{"formula": "orthorhombic SnS", "sg": "Pnma", "case": "2D sheet, N = 2 layers", "xc": "HSE06", "calculated band gap [eV]": 1.71, "experimental value": "SnS (orthorhombic monolayer, Pnma): optical gap = 1.4 eV (monolayer, UV-visible absorption)"}